With PBEsol, we obtain for cubic ZnTe (-0.8% (001) biaxial strain) a calculated smallest direct gap of 1.246 eV. Measurements on unstrained ZnTe (F-43m) find a band gap of 2.26 eV (bulk).
Calculations on cubic PbHfO₃ (optimization started from an orthorhombic Pmmm cell) with HSE06 yield a calculated smallest direct gap of 3.544 eV. In the lab, PbHfO3 (perovskite, Pbam) shows a band gap of 3.4 eV (optical measurement).
Calculations on Pb2HfTiO6 [Pmm2] with HSE06 yield a calculated smallest direct gap of 3.678 eV.
With LDA, we obtain for CdGa₂O₄ [#227] (with the lattice vectors of CdIn₂O₄) a calculated smallest direct gap of 0.517 eV.
Calculations on ordered Sn₀.₂₅Si₀.₇₅C [#215] (-3.6% strain along the [111] axis, no transverse cell relaxation) with PBE+D3 yield a calculated smallest direct gap of 1.748 eV.
With PW91, we obtain for a two-dimensional crystal of HgI₂ a calculated smallest direct gap of 1.900 eV.
Calculations on CsSnBr₂I [#38] (+2% uniaxial strain parallel to [001]) with rSCAN yield a calculated smallest direct gap of 0.281 eV. Experimentally, unstrained CsSnBr2I (alloy, Pm-3m) has a band gap of 1.65 eV (optical absorption onset).
With r2SCAN, we obtain for MgSnN₂ [#160] (with the lattice vectors of MgGeN₂) a calculated smallest direct gap of 0.668 eV. In the lab, unstrained MgSnN2 (alloy, Fm-3m) shows a band gap of 2.3 eV.
Calculations on ordered Mg₀.₂₅Zn₀.₇₅O [#156] (+1.5% uniaxial strain parallel to [0001]) with GW (G0W0 from PBEsol) yield a calculated smallest direct gap of 2.482 eV. Measurements on Mg0.25Zn0.75O (alloy, P63mc) find a band gap of 3.83 eV (film, optical absorption).
With r2SCAN, we obtain for LiAuO [Fddd] (at 5 GPa) a calculated smallest direct gap of 0.576 eV.
Calculations on NaMgAs [#129] (+2.4% (001) biaxial strain) with PBE+D3(BJ) yield a calculated smallest direct gap of 1.085 eV.
With PBE+D3(BJ), we obtain for Ga2PAs [P3m1] a calculated smallest direct gap of 0.852 eV. Experimentally, GaP0.5As0.5 (alloy, F-43m) has a smallest direct gap of 2.04 eV (polycrystal, 1e+17 carriers per cm³, 300 K, electroreflectance).
Calculations on Lu₂ScAlO₆ [#87] (under 9 GPa pressure) with PBE yield a calculated smallest direct gap of 3.649 eV.
Calculations on ordered Ga₀.₅Al₀.₅Sb₀.₂₅As₀.₇₅ [#115] with GW (G0W0 from PBEsol) yield a calculated smallest direct gap of 1.359 eV.
With GFN1-xTB (tight binding), we obtain for SiGe [Pm] (-0.8% uniaxial strain along [010]) a calculated smallest direct gap of 0.185 eV.
With optB88-vdW, we obtain for Li₂SrSnS₄ [#121] (under 3 GPa pressure) a calculated smallest direct gap of 2.392 eV. Experiment gives Li2SrSnS4 (tetragonal, I-42m) at ambient pressure a band gap of 3.1 eV.